Calculated properties

Na3CrMo2O6 (C2/m) was studied in PBEsol (remark: not the ground state), where its elastic Debye temperature equals 579.0 K.
Sr$_{2}$ScO$_{4}$ (I4/mmm, #139) was studied in PBEsol, where its volume equals 14.7 Å³ per atom.
Within PET-OMat-S (machine-learned potential), MgSiAsP (I2$_{1}$2$_{1}$2$_{1}$, #24) is found to have a shear modulus (Hill average) of 30.91 GPa, a Young's modulus (Hill average) of 79.86 GPa, a Poisson's ratio (Hill average) of 0.292, a longitudinal speed of sound in a polycrystal of 6.010 km/s, a transverse speed of sound in a polycrystal of 3.258 km/s and an elastic Debye temperature of 383.0 K.
Within r²SCAN, CuTi$_{2}$Sb$_{2}$P (Cm, #8) is found to have a mean distance from Sb to its 5 nearest neighbours of 2.785 Å and a mean distance from P to its 5 nearest neighbours of 2.645 Å.
Within r²SCAN, lead sesquioxide (P2$_{1}$/c, #14) (+1% [100] uniaxial strain) (remark: without LO-TO splitting) is found to have a highest zone-center phonon frequency of 565 cm⁻¹.
CuCl$_{3}$ (C2/m, #12) was studied in r2SCAN+D3(BJ) (remark: not the ground state), where its density equals 3.232 g/cm³, its mean distance to the nearest neighbour equals 2.329 Å, its lattice constant a equals 5.947 Å, its lattice constant b equals 10.28 Å, its lattice constant c equals 6.005 Å and its β of the conventional cell equals 108.1 °.
Within r²SCAN, 27R-silicon carbide ((0001) in-plane biaxial strain of +1.6%, no out-of-plane cell relaxation) is found to have a mean distance to the nearest neighbour of 1.898 Å, a shortest distance from Si to its first shell of neighbours of 1.895 Å and a longest distance from Si to its first shell of neighbours of 1.911 Å.
Within optPBE-vdW, InGaSe$_{2}$Te (Cm, #8) is found to have a shear modulus (Hill average) of 10.58 GPa, a Young's modulus (Hill average) of 27.95 GPa and a Poisson's ratio (Hill average) of 0.321.
In the lab, SrGeO3 (C2/c) at ambient pressure shows a volume of 15.91 Å³/atom (293 K, diffraction). Within vdW-DF-cx, perovskite strontium germanate (P = 10 GPa) is found to have a volume of 10.8 Å³ per atom.
Os$_{2}$Se$_{5}$ (C2/m, #12) was studied in HSE06 (remark: without LO-TO splitting), where its highest zone-center phonon frequency equals 402 cm⁻¹.
Within optB86b-vdW, Hf$_{2}$CuNi$_{3}$Al$_{2}$ (P$\bar{4}$m2, #115) is found to have a volume of 14.1 Å³ per atom.
Ca$_{6}$Se$_{3}$TeS$_{2}$ (C2/m, #12) was studied in MACE-MPA-0 (machine-learned potential), where its shear modulus (Hill average) equals 31.90 GPa, its Young's modulus (Hill average) equals 78.22 GPa, its highest zone-centre vibration of the computed cell equals 242.6 cm⁻¹, its energy of mixing from Ca2SeTe and Ca2SeS in the R-3m structure equals 18.87 meV/atom, its Poisson's ratio (Hill average) equals 0.226 and its longitudinal speed of sound in a polycrystal equals 5.080 km/s.